First-principles data

GGA-PBEsol gives Sn₂Ba₃ (P4₃2₁2, #96) (-1% [001] uniaxial strain) a calculated minimum direct band gap of 0.559 eV.

HSE gives ordered InP₀.₅As₀.₅ (I4̄2d, #122) (+0.8% isotropic strain within the (100) plane) a calculated minimum direct band gap of 0.634 eV.

HSE gives B20 RuGe (P2₁3, #198) (+2% biaxial (111) strain at constant perpendicular cell length) (remark: doubtful: the step to a band edge, which was taken from another method's bands, may not hold here) a calculated minimum direct band gap of 0.656 eV. Experiment gives unstrained RuGe (B20 cubic, P213) a band gap of 0.15 eV (ceramic, electrical resistivity).

GW (G0W0@LDA) gives KI (Fm-3m) a calculated minimum direct band gap of 5.970 eV. In experiments on KI (Fm-3m), the band gap is 6.3 eV (direct).

HSE06@PBE predicts that ordered Na₀.₇₅Li₀.₂₅S (P3̄m1, #164) (+1.2% isotropic strain within the (0001) plane) has a calculated minimum direct band gap of 2.469 eV.

revPBE gives lanthanum tantalate (P4̄m2, #115) a calculated minimum direct band gap of 2.607 eV.

optB88-vdW gives Ag₄BN₂Cl (P4/mmm, #123) (remark: doubtful: the gap is so narrow that the bands may be crossed or inverted) a calculated minimum direct band gap of 0.524 eV.

HSE03 predicts that GeHf₃O₈ (C2, #5) has a calculated minimum direct band gap of 5.804 eV.

GW (G0W0@PBE) gives quartz (silica) (P3₁21, #152) (-3% isotropic strain within the (0001) plane) a calculated minimum direct band gap of 9.261 eV. Experiment gives unstrained SiO2 (P42/mnm) an optical gap of 8.75 eV (single crystal, 290 K, optical absorption threshold).

optB88-vdW predicts that tungsten triselenide (P4/ncc, #130) (-1% isotropic strain within the (001) plane) has a calculated minimum direct band gap of 0.452 eV.

PBEsol+D3(BJ) gives ordered Al₂S₁.₅Se₁.₅ (P2/m, #10) (-0.75% [100] uniaxial strain) a calculated minimum direct band gap of 0.580 eV.

HSE gives ordered SrZr₀.₂₅Ti₀.₇₅O₃ (Pmmm, #47) (pressure: 6 GPa) a calculated minimum direct band gap of 3.722 eV.

PBE0 predicts that ordered Cd₀.₅Hg₀.₅S₀.₅Se₀.₅ (P3m1, #156) (+1% isotropic strain within the (0001) plane) has a calculated minimum direct band gap of 1.244 eV.

HSE06@PBE gives quartz-type beryllium fluoride (P3₁21, #152) (sheared by +1.5% between the [112̄0] and [0001] axes) a calculated minimum direct band gap of 10.60 eV.

GW (G0W0@PBE) predicts that CdI2-type MgBr2 (P-3m1) (-1% biaxial strain in the (0001) plane) has a calculated minimum direct band gap of 6.541 eV. In experiments on unstrained MgBr2 (P-3m1), the band gap is 8.2 eV.

GW (G0W0@PBE) predicts that SnSi₂O₆ (C2, #5) (+1.5% isotropic strain within the (001) plane) has a calculated minimum direct band gap of 6.341 eV.